Calculated properties

MgO2Zn [I41/amd], (001) surface, 8.6 Å film by PBE -> ionization energy 4.58 eV
BaBi2Mg2 [P-3m1], neutral bismuth vacancy (V_Bi), under +1.5% of biaxial strain in the (0001) plane, 30-atom cell by PBE -> avg. 1NN radial relaxation around the defect (+ outward, − inward) -0.131 Å, maximum host-atom displacement Δr_max 0.349 Å
GaP by PBEsol -> B0 85 GPa; vs measured: bulk modulus = 87.4 GPa (zincblende, EXAFS)
AlN4Sc2Y [Pmmm] by PBE -> formation energy -1.81 eV atom⁻¹
Ge3Si2Sn [P3m1], antimony at the germanium position (Sb_Ge) (next to 4 Si), 1 in 12 by PBEsol (remark: doubtful: it includes the strain energy of another functional's geometry) -> energy of substitution 0.73 eV
O8TiZr3 [I-42m], neutral lithium at an interstitial site (Li_i), 24-atom cell by PBEsol (remark: doubtful: the moment doesn't fit the electron count, so bands are partly filled on this k-mesh) -> calculated largest energy gap near the Fermi level 3.442 eV, calculated HOMO-LUMO gap 0.000 eV
H3NO6Sr2 [P-62m] by r2SCAN -> average volume per atom 11.2 Å^3/atom; vs measured: volume = 11.20 Å³/atom (293 K, diffraction)
ferroelectric LiO3Ta, (11-20) surface, 5.1 Å film by RPBE -> surface formation energy 0.84 J m⁻²
Ge3N8Si3 [P-6], neutral germanium antisite on the silicon site (Ge_Si), 28-atom cell by revPBE+D3(BJ) -> calculated largest energy gap near the Fermi level 3.074 eV, calculated HOMO-LUMO gap 3.074 eV
Ge2IrPt [Pmn21] by r2SCAN -> a-axis lattice constant 3.683 Å, b 5.551 Å, unit cell dimension c 6.234 Å, ρ 13.88 g/cm3, mean NN distance 2.473 Å, minimum distance between any two atoms 2.459 Å
NiPS2Se [C2], sheet, 1 layer by PBE+D3(BJ) -> density of states N(E) averaged over approximately EF ± 0.2 eV 0.353 states/eV per atom, spin polarisation of the electronic states near the Fermi level -4.09 %, maximum spin magnetic moment on a single atom 1.166 Bohr magnetons
Al2CoNi [P4/mmm], ruthenium at the cobalt position (Ru_Co), 1 in 8 by PBEsol -> density of states N(E) averaged over approximately EF ± 0.4 eV 0.513 states/eV per atom